First-principles data

formula	space group	system	theory	remark	result	experiment
Hf2N2ClBr	-	sheet	DFT-HSE06	doubtful	electron affinity 4.11 eV	-
ordered Ge0.25Si0.75O2	Immm	pressure: 6 GPa	PBE0@PBE	-	theoretical band gap 6.94 eV	-
PdAu7 intermetallic	Cmmm	-	WC	-	theoretical band gap 0.00 eV	-
ordered CaZr0.5Ti0.5O3	P4/mmm	-	LAK	doubtful: it includes the strain energy of another functional's geometry	energy of formation -3.41 eV/atom	-
Rb2PdC2 (rubidium palladium carbide)	P-3m1	-	GW (G0W0 from PBE)	-	theoretical band gap 2.19 eV	optical gap = 2.77 eV (at the absorption edge's inflection point, at an unstated temperature, by diffuse reflectance, on a powder)
ordered MoSe0.5S1.5	-	freestanding sheet, -1.2% uniaxial strain along the shortest lattice vector	DFT-PBEsol	-	transverse strain in the plane 0.265 %	-
AgNS2	Imm2	-	PBE+D3(BJ)	doubtful	density of states within about 0.2 eV of the Fermi level 0.434 states/eV per atom	-
AgGaOS	Pmm2	biaxially strained by -1.2% in the (010) plane	DFT-PBEsol	-	longest distance from S to its first shell of neighbours 2.489 Å; strain normal to the (010) plane 1.162 %	-